Calculated properties

Compound  Space group  System  Functional  Remark  Result  lab value
A15 Cr3Rh  Pm-3n  Y substituting for Rh, 25% Y  mBEEF  -  density of states N(E) averaged over approximately E_F ± 0.4 eV 1.075 states/eV per atom  -
W₁₃Ta₃  Amm2, No. 38  -  HSE06  -  density of states N(E) averaged over approximately E_F ± 0.4 eV 0.303 states/eV per atom  -
Ir₄FeLa₂Ge₃  P4̄m2, No. 115  neutral interstitial argon, pure-element reservoirs, 30-atom supercell  r²SCAN  not the ground state  formation enthalpy 7.57 eV  -
purple plague (AuAl2)  Fm-3m  Mn substituting for Al, 1 in 16  r²SCAN  -  substitution energy E_sub 0.69 eV  -
Bi₂Se₂Te  Immm, No. 71  -  optB88-vdW  -  calculated minimum direct band gap 0.424 eV  Bi2Se2Te (alloy, R-3m): band gap 0.25 eV (ARPES at 10-80 K)
SnGa₄Pt₃Sr₂  P4̄m2, No. 115  neutral platinum vacancy (5-fold site), pure-element reservoirs, 30-atom supercell  optB88-vdW  doubtful: it includes the strain energy of another functional's geometry  formation enthalpy 2.15 eV  -
BaPd2Ge  R-3m  -  HSE06  doubtful: it includes the strain energy of another functional's geometry  ΔE_f -0.78 eV per atom  -
In₃Ag  P6̄m2, No. 187  -  SCAN+rVV10  doubtful: it includes the strain energy of another functional's geometry  ΔE_f 0.06 eV per atom  -